[r2SCAN] LaO₄P (space group P2₁/c), neutral vacancy on the La sublattice, supercell of 24 atoms: calculated largest E_g near the Fermi energy = 4.492 eV, calculated highest occupied to lowest unoccupied eigenvalue gap = 0.094 eV [observed: undoped LaO4P (P21/c): band gap = 8.7 eV]
[PBEsol] Rb2CuCl2Br2 (space group P21/c), Ag substituting for Cu, 1 in 4: calculated largest E_g near the Fermi energy = 2.638 eV, calculated highest occupied to lowest unoccupied eigenvalue gap = 0.000 eV [observed: undoped Rb2CuCl2Br2 (Cmce): optical gap = 1.88 eV (powder, called the band gap by the source)]
[r2SCAN] Cd₃Mg₂Te₆Zn (space group Cm), neutral vacancy on the Mg sublattice (site 2 of 2), supercell of 36 atoms: calculated largest E_g near the Fermi energy = 1.708 eV, calculated highest occupied to lowest unoccupied eigenvalue gap = 0.000 eV
[vdW-DF2] wurtzite InP, Mo substituting for In, site fraction 1/18: calculated largest E_g near the Fermi energy = 0.390 eV, calculated highest occupied to lowest unoccupied eigenvalue gap = 0.000 eV [observed: InP (P63mc): band gap = 1.42 eV (nanostructure, 300 K, photoluminescence)]
[r2SCAN] ZrCuSiAs-type LaZnAsO (space group P4/nmm), Cu substituting for Zn, 1 in 8: calculated largest E_g near the Fermi energy = 0.892 eV, calculated highest occupied to lowest unoccupied eigenvalue gap = 0.000 eV [observed: undoped LaZnAsO (tetragonal ZrCuSiAs-type, P4/nmm): band gap = 1.5 eV (quoted from earlier work)]
[PBEsol] Cd₃Se₂Te₂Zn (space group Amm2): calculated largest E_g near the Fermi energy = 0.393 eV, calculated highest occupied to lowest unoccupied eigenvalue gap = 0.393 eV
[HSE06] HLaO (space group R3̄m), N substituting for O, site fraction 1/8: calculated largest E_g near the Fermi energy = 2.109 eV, calculated highest occupied to lowest unoccupied eigenvalue gap = 1.493 eV, net spin magnetic moment per cell = 1 μB, largest local magnetic moment (spin contribution) = 0.746 μB
[MN12-L] pyrite-type N₂Si: calculated largest E_g near the Fermi energy = 6.790 eV, calculated highest occupied to lowest unoccupied eigenvalue gap = 6.790 eV
[optB86b-vdW] Ga₃In₅P₈ (space group Cm), Pb substituting for In (site 3 of 5), site fraction 1/15: calculated largest E_g near the Fermi energy = 0.315 eV, calculated highest occupied to lowest unoccupied eigenvalue gap = 0.000 eV
[DD-r2SCANH] GaPSe₃Te (space group P1): calculated largest E_g near the Fermi energy = 1.909 eV, calculated highest occupied to lowest unoccupied eigenvalue gap = 1.909 eV
[DD-RSH-CAM+SOC] BrHIK (space group Pm), Cl substituting for I, site fraction 1/8: calculated largest E_g near the Fermi energy = 6.463 eV, calculated highest occupied to lowest unoccupied eigenvalue gap = 6.463 eV
[HSE06] GeSe₂Sn (space group P2₁/c), neutral O interstitial, supercell of 32 atoms: calculated largest E_g near the Fermi energy = 1.306 eV, calculated highest occupied to lowest unoccupied eigenvalue gap = 1.306 eV
[r2SCAN+rVV10] 3R-AgInO₂, Sb substituting for In, 7.69% Sb-doped: calculated largest E_g near the Fermi energy = 0.415 eV, calculated highest occupied to lowest unoccupied eigenvalue gap = 0.000 eV [observed: undoped AgInO2 (α, delafossite, R-3m): band gap = 1.9 eV]
[DD-PBE0] Cl₃SnTl (space group P1̄): calculated largest E_g near the Fermi energy = 4.096 eV, calculated highest occupied to lowest unoccupied eigenvalue gap = 4.096 eV
[HSE06+D3(BJ)] BiHO₆Se₂ (space group Cmc2₁), Ge substituting for Bi, site fraction 1/4: calculated largest E_g near the Fermi energy = 2.346 eV, calculated highest occupied to lowest unoccupied eigenvalue gap = 0.000 eV
[HLE17] Sc2C3N6 (space group C2/m), neutral C vacancy (site 1 of 2), 33-atom cell: calculated largest E_g near the Fermi energy = 1.806 eV, calculated highest occupied to lowest unoccupied eigenvalue gap = 0.332 eV